Simulation summary

Pb7Ni8AlI8O48 [P1]; HSE; ρ 6.52 g cm⁻³; energy relative to competing phases 42 meV atom⁻¹
alpha-PbO [P4/nmm]; r²SCAN+rVV10; volume 19.9 Å³ per atom [measured: volume = 19.83 Å³/atom (295 K, diffraction)]
NaTbSi2O6 [P-1, triclinic]; HSE (remark: 4f levels left out); theoretical electronic band gap 5.99 eV
Y3Cu2Ga3 [Cmcm]; r²SCAN; bulk modulus 83 GPa
Dy4InSe3 [I4/mmm, tetragonal]; r²SCAN+rVV10; elongation of the crystal's equilibrium form 1.06; flatness of the Wulff polyhedron 1; area-averaged γ of the equilibrium crystal shape (ECS) 0.84 J/m2; 5 nm particle formation energy -1.517 eV atom⁻¹; equilibrium morphology sphericity 0.82; A({001})/A_total from the Wulff construction 28 %
LaNiSi2 [Cmcm, orthorhombic]; r²SCAN; ΔHf -0.83 eV atom⁻¹
CaRh2Si [P63/mmc, hexagonal]; r²SCAN; magnetic moment per atom 0.00 Bohr magnetons per atom
Sc2In4O9 [P-3c1, trigonal]; HSE; ΔHf -2.29 eV atom⁻¹
Sr3Ru4O12 [I4/mmm]; r²SCAN; shear modulus 95 GPa; elastic modulus (E) 240 GPa
K2PdC2 [P-3m1]; HSE; volume 24.2 Å³ per atom
LuCu4Al7O16 [P2/m, monoclinic]; r²SCAN+U; theoretical electronic band gap 1.02 eV
Sr(SH)Br [P63mc]; r²SCAN+rVV10; ρ 3.21 g cm⁻³; energy relative to competing phases 38 meV atom⁻¹; cohesive energy (E_coh) 3.76 eV atom⁻¹
Ti15VS32 [R-3m, rhombohedral]; r²SCANh; ρ 3.16 g cm⁻³; energy relative to competing phases 28 meV atom⁻¹
TiBiH [P4/nmm, tetragonal]; rev-vdW-DF2; ρ 8.47 g cm⁻³; energy relative to competing phases 3 meV atom⁻¹; N(EF) 0.60 per eV per atom
NiSb15Si16Te48 [R3]; r²SCAN+rVV10; shear modulus 14 GPa; elastic modulus (E) 35 GPa
CrIrSb4C6O6F26 [P1, triclinic]; HSE; theoretical electronic band gap 4.33 eV
AgZnGaS3 [I-42d, tetragonal], elements: metals; r²SCAN+rVV10; minimum site-exchange energy of two unlike atoms 0.13 eV
CuAlSiSe4 [I-4, tetragonal]; HSE06 with spin-orbit coupling where it matters, averaged at 300 K, over all directions; avg. mh* at the HSE06 level 0.91 mₑ
MnCuAs (copper manganese arsenide) [Pnma, orthorhombic]; r²SCAN; maximum magnetic moment on an individual atom 4.03 μ_B; magnetization 0.00 T; FM stabilisation energy against the most favourable competing order -242 meV per magnetic atom [measured: ordered moment = 4.3 μB (for Mn, give or take 0.2, at 6 K, by neutron diffraction, on a single crystal of Cu₀.₉₈Mn₀.₉₆As)]
BaCu [R-3m, rhombohedral]; r²SCAN+rVV10; ρ 4.79 g cm⁻³; energy relative to competing phases -14 meV atom⁻¹; cohesive energy (E_coh) 3.20 eV atom⁻¹; N(EF) 0.52 per eV per atom
NbGe2 (niobium digermanide) [P6222, hexagonal]; r²SCAN; volume 16.2 Å³ per atom
TbRhAs [Pnma], (101) surface; r²SCAN; E_surf 1.07 J/m2
LuHg5 [Cmmm]; r²SCAN; shear modulus 10 GPa; elastic modulus (E) 29 GPa
Zr7N8 [P-1, triclinic]; HSE; theoretical electronic band gap 0.00 eV